DFT results

When LiNa₅F₆ (space group No. 12) (-0.5% [100] uniaxial strain) is calculated with GGA-PBE, the lattice parameter a is 16.83 Å, the lattice constant b is 3.258 Å, the c-axis lattice parameter is 5.646 Å, the ρ_calc is 2.681 g/cm³, the average distance from each atom to its closest neighbor is 2.258 Å and the minimum first-shell distance around F is 2.186 Å.
When monoclinic hafnium dioxide is calculated with GGA-PBE, the lattice parameter a is 5.141 Å, the lattice constant b is 5.190 Å, the c-axis lattice parameter is 5.325 Å, the ρ_calc is 9.984 g/cm³, the average distance from each atom to its closest neighbor is 2.080 Å and the lattice parameter β (conventional cell) is 99.69 °. In experiments on it, a = 5.116, b = 5.172, c = 5.295 Å (on the paper's own axes) and the density is 10.108 g/cm³ (monoclinic, baddeleyite type, 298 K, X-ray density).
When CrK₂RbO₃ (space group No. 12) is calculated with PBE+U, the lattice parameter a is 7.329 Å, the lattice constant b is 11.41 Å, the c-axis lattice parameter is 6.723 Å and the lattice parameter β (conventional cell) is 99.00 °.
When barium titanium oxide (space group No. 38) ((100) in-plane biaxial strain of -2%) is calculated with GGA-PBEsol, the lattice parameter a is 4.015 Å, the lattice constant b is 5.570 Å, the c-axis lattice parameter is 5.593 Å, the ρ_calc is 6.192 g/cm³, the average distance from each atom to its closest neighbor is 2.090 Å and the minimum first-shell distance around O is 1.895 Å. Measurements on BaTiO3 (Amm2) find a = 3.99, b = 5.669, c = 5.682 Å (diffraction, on the paper's own axes). Measurements on unstrained BaTiO3 (P4mm) find a density of 6.017 g/cm³.
We ran GGA-PBEsol on W₄Na₃O₁₂ (space group No. 229) and found that its lattice parameter a is 7.708 Å, its ρ_calc is 7.224 g/cm³ and its average distance from each atom to its closest neighbor is 2.049 Å.
When NiPtCoFe (space group No. 47) ((001) in-plane biaxial strain of +2%) is calculated with GGA-PBE, the lattice parameter a is 3.715 Å, the lattice constant b is 3.737 Å, the c-axis lattice parameter is 3.675 Å, the ρ_calc is 11.99 g/cm³, the average distance from each atom to its closest neighbor is 2.613 Å and the minimum first-shell distance around Co is 2.613 Å.
When titanium(IV) oxide (space group No. 181) is calculated with GGA-PBEsol, the lattice parameter a is 5.708 Å, the c-axis lattice parameter is 6.271 Å, the ρ_calc is 2.248 g/cm³, the average distance from each atom to its closest neighbor is 1.807 Å, the minimum first-shell distance around O is 1.807 Å and the longest O bond length in the first coordination shell is 1.807 Å. Experiment gives TiO2 (phase not stated) a density of 4.2 g/cm³ (300 K).
When MoVSn2Se8 (space group P2/m) is calculated with rev-vdW-DF2, the lattice parameter a is 6.838 Å, the lattice constant b is 3.558 Å, the c-axis lattice parameter is 11.48 Å, the ρ_calc is 6.046 g/cm³, the average distance from each atom to its closest neighbor is 2.560 Å and the lattice parameter β (conventional cell) is 92.75 °.
We ran GGA-PBEsol on La3FeAl2O9 (space group P4/mmm) (+1% uniaxial strain along [001]) and found that its lattice parameter a is 3.776 Å, its c-axis lattice parameter is 11.53 Å, its ρ_calc is 6.774 g/cm³, its average distance from each atom to its closest neighbor is 2.048 Å, its minimum first-shell distance around Fe is 1.888 Å and its longest Fe bond length in the first coordination shell is 1.959 Å.
We ran GGA-PBEsol on HfFe₂SrO₆ (space group No. 155) and found that its lattice parameter a is 5.365 Å, its c-axis lattice parameter is 12.74 Å, its ρ_calc is 7.434 g/cm³ and its average distance from each atom to its closest neighbor is 1.984 Å.
We ran PBE+U on NiCa₂B₆O₁₂ (space group No. 148) and found that its lattice parameter a is 6.837 Å and its c-axis lattice parameter is 16.27 Å.
We ran GGA-PBEsol on NdFeNi4 (space group P-6m2) (-3.6% uniaxial strain along [0001]) and found that its lattice parameter a is 4.962 Å, its c-axis lattice parameter is 3.756 Å, its ρ_calc is 9.018 g/cm³, its average distance from each atom to its closest neighbor is 2.445 Å, its minimum first-shell distance around Fe is 2.362 Å and its longest Fe bond length in the first coordination shell is 2.362 Å.